DFT results

| Crystal | Symmetry | Case | Method | Remark | Calculated bandgap energy [eV] | experiment |
|---|---|---|---|---|---|---|
| (112̄0)-oriented Pd₂AsTe surface | P6̄m2, hexagonal | 4.0 Å film | r2SCAN+SOC | - | 0.0 | - |
| Ca6ZnAl | I4/mmm | (100) surface, 5.3 Å film | HSEsol | - | 0.0 | - |
| (101̄0)-oriented ScRuIn surface | P6̄2m, hexagonal | 10.9 Å film | PBEsol | - | 0.0 | - |
| Ta2Mo5 | R-3m | (10-11) surface, 3.8 Å film | HSE12s | - | 0.0 | - |
| (010)-oriented CaAgGe₂ surface | P2₁/m, monoclinic | 6.4 Å film | HSE06 | - | 0.0 | - |
| Sc4PdZnGa2 | - | (11-20) film, about 9 Å thick ({110} on the underlying cubic axes) | vdW-DF3-opt1 | - | 0.0 | - |
| Al2B4N5P | R3 | sheet, 2 layers | HSE06+D3 | - | 2.0 | - |
| TiP2S6 | R3 | - | r2SCAN+D3(BJ) | - | 1.5 | - |
| (100)-oriented Ti₅Cu surface | Cmmm, orthorhombic | 4.0 Å film | PBEsol | - | 0.0 | - |
| (110)-oriented YSc₂Ni₃ surface | P4/mmm, tetragonal | 9.0 Å film | HSE12s | - | 0.0 | - |
| In3Ga2P2As3 | Cm | - | HSE06 | - | 1.0 | - |
| CdHg₂STe₂ | Cmc2₁, orthorhombic | - | HSE06 | - | 0.6 | - |
| (100)-oriented GdScGe surface | I4/mmm, tetragonal | 8.4 Å film | HSE06 | - | 0.0 | - |
| Mg2MnPd3 | P-3m1 | (10-10) surface, 11.4 Å film | HSE06 | not the ground state | 0.0 | - |
| (100)-oriented K₂NaSbO₄ surface | I4̄, tetragonal | 12.2 Å film | PBEsol | - | 2.6 | - |
| UB₁₂ (uranium dodecaboride) | Fm3̄m, cubic | (001) face, 3.7 Å film | r²SCAN | - | 0.0 | bulk UB12 (Fm-3m): band gap 0 eV (a metal, no gap) |
| (100)-oriented GaAl₄P₂As₃ surface | Imm2, orthorhombic | 5.9 Å film | PBEsol | - | 0.2 | - |
| (110)-oriented Sc₂Au₃Ag surface | P4mm, tetragonal | 7.4 Å film | HSEsol | - | 0.0 | - |
| SrNiF4 | - | (010) film, about 7 Å thick (on the ordered crystal's own axes) | PBEsol | not the ground state; doubtful | 0.9 | - |
| (101̄0)-oriented LaAg₃In₂ surface | P6₃/mmc, hexagonal | 4.1 Å film | HSE06 | - | 0.0 | - |
| (110)-oriented Co₄Pt₅Zn surface | P4/mmm, tetragonal | 7.6 Å film | HSE06 | - | 0.0 | - |
| (112̄0)-oriented In₄P₃As surface | P3m1, trigonal | 4.2 Å film | HISS | - | 2.9 | - |
| (010)-oriented TeSe surface | P2₁2₁2₁, orthorhombic | 16.4 Å film | PBEsol+D3(BJ) | - | 0.0 | bulk Se0.5Te0.5 (alloy, P3121): optical gap 0.75 eV (approximate, nominal composition, optical absorption) |
| Li₃YAs₂ | - | (101̄0)-oriented film, about 11 Å thick (on the ordered crystal's own axes), with Ag for the outermost Li | HSEsol | - | 0.5 | - |